Computed values

LuCN2F [Cmcm]
functional: r2SCAN
volume: 11.3 Å³/atom

dhcp Pd
functional: r2SCAN
volume: 15.0 Å³/atom
experiment: Pd (Fm-3m): volume = 14.71 Å³/atom (diffraction)

GaB4P4Sb [Imm2]
functional: PBEsol
volume: 14.2 Å³/atom

Ge4Te3Se [R3m]
functional: LDA
volume: 24.6 Å³/atom

SrCO3 [C2/m]
functional: r2SCAN
volume: 13.5 Å³/atom
experiment: SrCO3 (Pnma): volume = 12.76 Å³/atom (diffraction)

CaAu2GaGe [I4mm]
functional: LDA
volume: 19.6 Å³/atom

Ti2NbSn [Fm-3m]
functional: r2SCAN
volume: 17.8 Å³/atom

BaHBr2 [P2/m]
functional: PET-OMat-S (machine-learned potential)
volume: 30.1 Å³/atom